First-principles data

With PBEsol + SOC, we obtain for SnInSb (P3m1, #156) an electron–phonon coupling constant λ of 0.68, a percentage of the electron-phonon coupling constant λ from the three lowest branches of 55 %, a superconducting Tc of 1.7 K, a Tc (anisotropic) of 1.7 K, a McMillan superconducting critical temperature of 2.0 K and an Allen-Dynes superconducting critical temperature of 2.0 K. As measured, SnInSb (A5, I41/amd) has a superconducting temperature of 2.5 K. Calculations on Fe3F8·2H2O (P-1, #2) with r2SCAN+U yield a cell volume per atom of 11 A^3/atom. When Fe3H4O2F8 (C2/m) is measured, the volume is 11.03 Å³/atom (diffraction). With r2SCAN+rVV10, we obtain for CrB6H16 (P-1, #2) an avg. on-site spring constant k of Cr of 177 N/m, an avg. on-site spring constant k of B of 452 N/m and an avg. on-site spring constant k of H of 144 N/m. Calculations on TiGeO4 (I-4m2, #119) with DFT-r2SCAN yield a heat of formation of -2.5 eV/atom. Calculations on Be17Ca12O29 (F-43m, #216) with DFT-r2SCAN yield a phonon free energy Fph(50 K) of 89 meV atom⁻¹, a phonon free energy Fph(100 K) of 89 meV atom⁻¹, a phonon free energy Fph(200 K) of 84 meV atom⁻¹, a phonon free energy Fph(298 K) of 73 meV atom⁻¹, a phonon free energy Fph(600 K) of 7 meV atom⁻¹ and a phonon free energy Fph(1000 K) of -131 meV atom⁻¹. Calculations on Ba2LaWO6 (C2/m) with r2SCAN+U and HSE06 yield a static dielectric constant of 32. Calculations on sidorenkite (Na3MnCO7P) with r2SCAN+U and HSE06 yield an electronic contribution to the dielectric constant of 2.43, an ε_ion of 4.54, a RI of 1.56, an optical birefringence of 0.057, a reflectivity below the band gap of 0.048 and an αe of 11.9 Å³ per formula unit. Measurements on it find a refractive index of 1.563 (sidorenkite, at 589 nm). Calculations on Bi2GeSe4 (R3m, #160) with HSE06 + SOC yield a thermoelectric power of the undoped crystal at 300 K with density-of-states scattering of 67 μV/K, a thermoelectric power of the undoped crystal at 600 K with density-of-states scattering of -17 μV/K and a thermoelectric power of the undoped crystal at 900 K with density-of-states scattering of -49 μV/K. With DFT-r2SCAN, we obtain for SnPdS (Pca21, #29) (at 600 K) a phonon thermal conductivity along the a axis of 5.4 W m⁻¹ K⁻¹, a lattice contribution to the b-axis thermal conductivity of 4.7 W m⁻¹ K⁻¹ and a κph ∥ c of 6.4 W m⁻¹ K⁻¹. Calculations on Heusler GaVRu2 with r2SCAN + SOC (remark: The undoped crystal's own electrons and holes change the coefficient by 10 μV/K or more up to 10²¹ per cm³ at 300 K, up to 10²¹ at 600 K and up to 10²¹ at 900 K, and the second set's often at heavier doping and lower temperature too. Those values hang on the overlap, and on giving electrons and holes the same relaxation time. HSE06 gives these bands no gap) yield an intrinsic thermopower at 300 K of 1 μV/K, an intrinsic thermopower at 600 K of 2 μV/K and an intrinsic thermopower at 900 K of 5 μV/K. With DFT-r2SCAN, we obtain for Zn2HgMgS4 (I-42m, #121) a powder SHG coefficient of 13.6 pm/V, a maximum second-order NLO coefficient d for co-polarized fundamental and SH waves of 18.5 pm/V and a Miller coefficient of 0.147 pm/V. With r2SCAN+rVV10, we obtain for AuSO4 (P-1, #2) (remark: without LO-TO splitting) a top zone-centre optical mode of 1281 cm⁻¹. Calculations on Al9Pt3Ca2 (Cmcm, #63) with DFT-r2SCAN (remark: without LO-TO splitting) yield a top zone-centre optical mode of 409 cm⁻¹. With r2SCAN + SOC, we obtain for CdCu2GeSe2S2 (Fmm2, #42) (remark: The undoped crystal's own electrons and holes change the coefficient by 10 μV/K or more up to 10¹⁸ per cm³ at 600 K and up to 10¹⁹ at 900 K, and the second set's often at heavier doping and lower temperature too. Those values, of which some even have their sign reversed, hang on the gap, and on giving electrons and holes the same relaxation time. r2SCAN usually makes a gap too narrow. HSE06 gives these bands a gap of 1.19 eV) an intrinsic carrier concentration ni at T = 300 K of 6.8e+14 cm^-3, an intrinsic carrier concentration ni at T = 600 K of 2.4e+17 cm^-3 and an intrinsic carrier concentration ni at T = 900 K of 2.4e+18 cm^-3. Calculations on La4O4Se3 (Amm2, #38) with DFT-r2SCAN yield a highest phonon frequency ω_max of 523 cm⁻¹, a frequency of the highest longitudinal optical (LO) mode at the Γ point of 508 cm⁻¹, an average phonon wavenumber of 211 cm⁻¹, an equivalent Debye temperature for the first phonon frequency moment of 406 K, a largest phonon band gap of 40 cm⁻¹ and a zero-point energy of 39.3 meV atom⁻¹. Calculations on CaGa2As2 (P63/mmc) with HSE06 + SOC yield an intrinsic carrier concentration ni at T = 300 K of 5.1e+14 cm^-3, an intrinsic carrier concentration ni at T = 600 K of 1.5e+17 cm^-3 and an intrinsic carrier concentration ni at T = 900 K of 1.5e+18 cm^-3. Calculations on Cu4Y3Ge4 (Immm, #71) with DFT-r2SCAN yield a plasma frequency ωp of 3.2 eV, a root-mean-square Fermi velocity of 0.61 ×10⁶ m/s, a logarithmic moment ωln of the Eliashberg function of 15 meV, a ħω̄_2 of 18 meV, a λ⟨(ħω)²⟩ of 58 meV² and a λ-weighted median phonon energy of 17 meV. Calculations on HgCd2S3 (Cmc21) with r2SCAN + SOC (remark: The undoped crystal's own electrons and holes change the coefficient by 10 μV/K or more up to 10¹⁸ per cm³ at 900 K, and the second set's often at heavier doping and lower temperature too. Those values hang on the gap, and on giving electrons and holes the same relaxation time. r2SCAN usually makes a gap too narrow. HSE06 gives these bands a gap of 1.60 eV) yield an intrinsic Saa(600 K) of -652 μV/K, an intrinsic Saa(900 K) of -423 μV/K, a Sb (undoped, 600 K) of -651 μV/K, a Sb (undoped, 900 K) of -421 μV/K, an undoped c-axis Seebeck coefficient at 600 K of -696 μV/K and an undoped c-axis Seebeck coefficient at 900 K of -445 μV/K. With DFT-r2SCAN, we obtain for RuIn2BiO8 (Cmmm, #65) a phonon free energy Fph(50 K) of 63 meV atom⁻¹, a phonon free energy Fph(100 K) of 62 meV atom⁻¹, a phonon free energy Fph(200 K) of 52 meV atom⁻¹, a phonon free energy Fph(298 K) of 34 meV atom⁻¹, a phonon free energy Fph(600 K) of -55 meV atom⁻¹ and a phonon free energy Fph(1000 K) of -230 meV atom⁻¹. With DFT-r2SCAN, we obtain for Ga4TiO8 (C2/m) an electronic contribution to the dielectric constant of 4.10, an ε_ion of 31.6, a RI of 2.02, an optical birefringence of 0.154, a reflectivity below the band gap of 0.115 and an αe of 17.6 Å³ per formula unit. Calculations on free holes in Sr6TeSe3S2 (C2/m, #12) with HSE06 + SOC yield an absolute Seebeck coefficient S(T = 300 K) at doping level N = 1e+18 cm⁻³ of 437 μV/K, an absolute Seebeck coefficient S(T = 300 K) at doping level N = 1e+19 cm⁻³ of 246 μV/K, an absolute Seebeck coefficient S(T = 300 K) at doping level N = 1e+20 cm⁻³ of 98 μV/K and an absolute Seebeck coefficient S(T = 300 K) at doping level N = 1e+21 cm⁻³ of 24 μV/K. With DFT-r2SCAN, we obtain for BaSbAsO6 (P312, #149) (at 600 K) a wavenumber below which modes carry 50% of the heat in a polycrystal with 100 nm grains of 83 cm⁻¹ and a wavenumber below which modes carry 90% of the heat in a polycrystal with 100 nm grains of 290 cm⁻¹. With r2SCAN+rVV10, we obtain for TbCsS2 (P63/mmc, #194) (remark: without LO-TO splitting) a top zone-centre optical mode of 289 cm⁻¹. With HSE06 + SOC, we obtain for electron carriers in SnGeO4 (Cmmm, #65) an absolute Seebeck coefficient S(T = 300 K) at doping level N = 1e+18 cm⁻³ of -310 μV/K, an absolute Seebeck coefficient S(T = 300 K) at doping level N = 1e+19 cm⁻³ of -133 μV/K and an absolute Seebeck coefficient S(T = 300 K) at doping level N = 1e+20 cm⁻³ of -35 μV/K.